First-principles data

Q: What does HSE give for a (001) film of KNaZnSe2 (about 8 Å thick (on the ordered crystal's own axes), with Te for the outermost Se)?
A: The calculated E_gap is 2.78 eV.

Task: estimate the HSE result for a (10-11)-oriented slab of VB2 (vanadium diboride) (ca. 8 Å thick, outermost vanadium exchanged for tantalum).
Answer: calculated E_gap 0.00 eV

Task: estimate the HSE06+D3 result for a 2D sheet of SnPt2O6 [#12] (N = 2 layers).
Answer: calculated E_gap 3.39 eV

Q: What does r²SCAN give for Pt5Cu7 [#12]?
A: The calculated E_gap is 0.00 eV.

Task: estimate the HLE16 result for the (100) surface of CdHg3ZnTe5 [Imm2] (9.1 Å film).
Answer: calculated E_gap 1.33 eV

Task: estimate the PBEsol+DMFT result for the (110) surface of Hf4MnFe3 [#123] (4.4 Å thick film).
Answer: calculated E_gap 0.00 eV

Q: What does HSE12s give for a (001)-oriented slab of Mg2ZnO3 (thickness ≈ 13 Å, indexed as {100} in the underlying cubic cell, Cd substituted for the outermost Zn)?
A: The calculated E_gap is 1.70 eV.

Q: What does v2-sregTM give for the (100) surface of LaIrAuGa2 [#129] (8.6 Å thick film)?
A: The calculated E_gap is 0.00 eV.

Q: What does r²SCAN give for YPtGa2Al4 [#123]?
A: The calculated E_gap is 0.00 eV.

Task: estimate the GW (G0W0 from r2SCAN) result for the (100) surface of Pb2SeTe [Pmn21] (4.5 Å film).
Answer: calculated E_gap 2.37 eV
Experiment gives bulk PbSe0.5Te0.5 (alloy, Fm-3m) a band gap of 0.3 eV (300 K, optical gap).

Task: estimate the GGA-PBEsol result for Nb2VSe4 [C2/m] (remark: not the ground state).
Answer: calculated E_gap 0.00 eV

Task: estimate the r2SCAN+SOC result for the (110) surface of CaPd2Sb [#62] (7.8 Å thick film).
Answer: calculated E_gap 0.00 eV